Calculated properties

Within r²SCAN, Mn2NiAu (213) (I4/mmm) is found to have a work function of 4.18 eV.
AlN (P6_3/mmc) was studied in r²SCAN, where its volume equals 8.4 Å³/atom. As measured, AlN (P63mc) has a volume of 10.43 Å³/atom (diffraction).
BaSb2F12 (P-1) was studied in the RPA on formation and cohesion (on r²SCAN's orbitals), where its cohesive energy by the RPA equals 3.82 eV per atom and its formation energy by the RPA equals -2.76 eV per atom.
Within r²SCAN+rVV10, Co3AsP (P2_1/m) is found to have a volume of 11.6 Å³/atom.
Within GGA-PBEsol, RbLuGeTeO7 (Ima2) is found to have a shear modulus of 77 GPa and a Young's modulus of 198 GPa.
HfTi2Cr3Ge3 (Amm2) (double counting: fixed, bands: pbesol, kelvin: 600) was studied in PBEsol+DMFT at 600 K with a fixed double counting, paramagnetic, where its paramagnet's gap by DMFT equals 0.0 eV, its mass enhancement by DMFT equals 3.06, its electronic heat capacity coefficient γ by DMFT, per formula unit equals 139.5 mJ/(mol K²), its lasting local moment by DMFT equals 1.85 μB and its instantaneous local moment by DMFT equals 2.7 μB.
YSi5 (R-3m) was studied in r²SCAN, where its density equals 3.08 g/cm³, its energy above competing phases equals 57 meV/atom, its cohesive energy equals 4.84 eV/atom and its states at Fermi level equals 0.20 per eV per atom.
Within r²SCAN+rVV10, MgMn3Te4 (P4/nmm) is found to have a shear modulus of 16 GPa and a Young's modulus of 39 GPa.